First-principles data

We ran MACE-MPA-0 (machine-learned potential) on Pb on the Na site ($\mathrm{Pb_{Na}}$) in NaCu$_2$ in Fd$\bar{3}$m (site fraction 1/8) and found that its substitutional energy is -0.1 eV.

When a neutral Cu interstitial defect ($\mathrm{Cu_{i}}$) in AlAs (aluminum arsenide) (54-atom simulation cell) is calculated with PBE, the theoretical largest E$_g$ near the Fermi energy is 1.144 eV and the theoretical energy gap between occupied and unoccupied states is 0.000 eV. Experimentally, undoped AlAs (F-43m) has a band gap of 2.16 eV.